Simulation summary

tetragonal Ru2AlGa [P4/mmm] was studied in LDA, where its energy of formation equals -0.49 eV/atom. Within LDA, trigonal Cd2Pb2SSe3 [P3m1] is found to have an energy of formation of -0.41 eV/atom. hexagonal SrPtAs [P63/mmc] was studied in AM05, where its density of states within about 0.2 eV of the Fermi level equals 0.639 states/eV per atom. Within MACE-MPA-0 (machine-learned potential), Sr2Ca2SbBiO [I4mm] (+1% uniaxial strain along [001]) is found to have an energy relative to the unstrained cell of 0.654 meV/atom and a uniaxial stress, positive in tension of 0.724 GPa. Within PET-MAD-S 1.6 (machine-learned potential), triclinic NaScGeBr3Cl3 [P1] is found to have a bulk modulus of 20 GPa. In2ZnGeN4 [Pm] (on the lattice of In2ZnSnN4) was studied in WC, where its computed band gap equals 0.00 eV. alpha-CaF2 (on the lattice of CdF2) was studied in WC, where its computed smallest direct gap equals 7.683 eV. Experiment gives unstrained CaF2 (Fm-3m) a smallest direct gap of 12.1 eV (far-UV reflectance). rhombohedral RbRhSe2 [R3m] was studied in PET-OMAD-S (machine-learned potential), where its lowest optical phonon at the zone centre (negative if imaginary) equals 72.70 cm⁻¹, its mean lattice thermal conductivity at 300 K equals 3.989 W/(m K), its lattice thermal conductivity across the c axis at 300 K equals 5.181 W/(m K), its lattice thermal conductivity along the c axis at 300 K equals 1.605 W/(m K) and its mean lattice thermal conductivity at 300 K with a single isotope of each element equals 4.043 W/(m K). tetragonal CsAgC2 [P4/mmm] was studied in B3LYP+SOC, where its lowest optical phonon at the zone centre (negative if imaginary) equals 32.93 cm⁻¹. Within HISS, tetragonal Cs2TeBr4I2 [I4/mmm] is found to have a transverse speed of sound in a polycrystal of 1.062 km/s and an elastic Debye temperature of 102.0 K. Within r2SCAN+rVV10, monoclinic Tl3SeCl [C2/m] is found to have a density of 7.713 g/cm³, a mean distance to the nearest neighbour of 3.027 Å, a lattice constant a of 12.17 Å, a lattice constant b of 4.182 Å, a lattice constant c of 12.48 Å and a β of the conventional cell of 99.53 °. Within r2SCAN+D3(BJ), Ca4H6BrCl [C2/m] (+0.75% biaxial strain in the (010) plane) is found to have a volume of 14.3 Å³/atom.